{"compound": "ordered CGe₀.₅Si₀.₅", "space_group": "R3m, No. 160", "system": "under 4 GPa", "method": "r2SCAN+rVV10", "volume [Å³/atom]": 11.5}
{"compound": "Sc₃Te₄", "space_group": "I-43d, No. 220", "method": "r2SCAN", "volume [Å³/atom]": 26.6}
{"compound": "SrP₆", "space_group": "Fddd, No. 70", "method": "PET-OMat-S (machine-learned potential)", "remark": "doubtful: it relaxed to a cell whose proportions differ from the given one's by over 8%", "volume [Å³/atom]": 21.4}
{"compound": "Pb₃SeTe₂", "space_group": "I4/mmm, No. 139", "system": "under 3 GPa", "method": "r2SCAN", "volume [Å³/atom]": 31.2}
{"compound": "tungsten silicide", "space_group": "Pnma, No. 62", "experiment": "WSi2 (I4/mmm): volume = 13.48 Å³/atom (diffraction)", "method": "LDA", "volume [Å³/atom]": 13.8}
{"compound": "Mg₃Al₂O₆", "space_group": "R3m, No. 160", "method": "PBEsol", "volume [Å³/atom]": 10.5}
{"compound": "laitakarite (Bi4Se3)", "space_group": "R-3m", "system": "-2.4% uniaxial strain along [0001]", "experiment": "unstrained Bi4Se3 (R-3m): volume = 30.08 Å³/atom (diffraction)", "method": "GFN1-xTB (tight binding)", "volume [Å³/atom]": 27.3}
{"compound": "VNb₅Sn₂", "space_group": "P-4m2, No. 115", "method": "r2SCAN", "volume [Å³/atom]": 18.1}
{"compound": "ZnCdSb8", "space_group": "P-1", "method": "PET-MAD-S 1.6 (machine-learned potential)", "volume [Å³/atom]": 31.4}
{"compound": "ordered Mg₀.₂₅Cd₀.₇₅Se₀.₇₅Te₀.₂₅", "space_group": "Pmm2, No. 25", "system": "-1% (001) biaxial strain", "method": "PBEsol", "volume [Å³/atom]": 22.9}
{"compound": "AlB2-type TaB2", "space_group": "P6/mmm", "system": "+3.6% uniaxial strain along [11-20]", "experiment": "unstrained TaB2 (P6/mmm): volume = 8.90 Å³/atom (diffraction)", "method": "MS2", "volume [Å³/atom]": 9.2}
{"compound": "Fe₃Si₂", "space_group": "R-3m, No. 166", "method": "PBEsol", "volume [Å³/atom]": 12.1}
{"compound": "cobalt monoboride", "space_group": "I4₁/amd, No. 141", "system": "+0.5% (001) biaxial strain", "experiment": "unstrained CoB (Pnma): volume = 7.86 Å³/atom (diffraction)", "method": "MACE-MPA-0 (machine-learned potential)", "volume [Å³/atom]": 7.9}
{"compound": "In2TeSe", "space_group": "P3m1", "method": "PBEsol+D3", "volume [Å³/atom]": 30.6}
{"compound": "Ag₃TeO₃F₃", "space_group": "R3, No. 146", "method": "PBEsol", "volume [Å³/atom]": 14.2}
{"compound": "Ti₇W₅", "space_group": "Cmmm, No. 65", "system": "+3% (001) biaxial strain", "method": "r2SCAN", "volume [Å³/atom]": 16.9}